SevenNet-0 (machine-learned potential) gives Sc3Al (space group Pm-3m) an average volume per atom of 21.7 Å³ per atom.
HSE predicts that Cs2KMoI6 (space group Fm-3m) has an average volume per atom of 47.1 Å³ per atom.
Stillinger-Weber (force field) predicts that wurtzite cadmium sulfide (uniaxial [1-100] strain of -0.5%) has an average volume per atom of 24.8 Å³ per atom. Experiment gives unstrained CdS (P63mc) a volume of 25.12 Å³/atom (diffraction).
PET-OMat-S (machine-learned potential) predicts that ordered KNaSe0.5Te0.5 (space group P4mm) has an average volume per atom of 32.8 Å³ per atom.
HSE predicts that PbGe4SeTe4 (space group I4/mmm) has an average volume per atom of 27.2 Å³ per atom.
GGA-PBEsol predicts that Zr5CN4 (space group P-6m2) has an average volume per atom of 12.3 Å³ per atom.
r²SCAN gives MoO3 (space group P63) an average volume per atom of 12.2 Å³ per atom. As measured, MoO3 (Pnma) has a volume of 12.68 Å³/atom (diffraction).
GGA-PBEsol gives Mg3Zn2S3Se2 (space group R3m) (-1.5% uniaxial strain along [1-100]) an average volume per atom of 22.4 Å³ per atom.
GGA-PBEsol predicts that TiWCu2Ge4 (space group P4mm) has an average volume per atom of 14.4 Å³ per atom.
GGA-PBEsol predicts that CdPbGeO4 (space group Pmc2_1) ((100)-plane biaxial strain: -0.8%) has an average volume per atom of 13.7 Å³ per atom.
LDA gives HfSn3Se8 (space group P-3m1) an average volume per atom of 24.4 Å³ per atom.
PET-MAD-S 1.6+D3(BJ) (machine-learned potential) predicts that rhombohedral molybdenum disulfide (uniaxial [1-100] strain of +2%) has an average volume per atom of 18.0 Å³ per atom. In the lab, unstrained MoS2 (R3m) shows a volume of 17.68 Å³/atom (diffraction).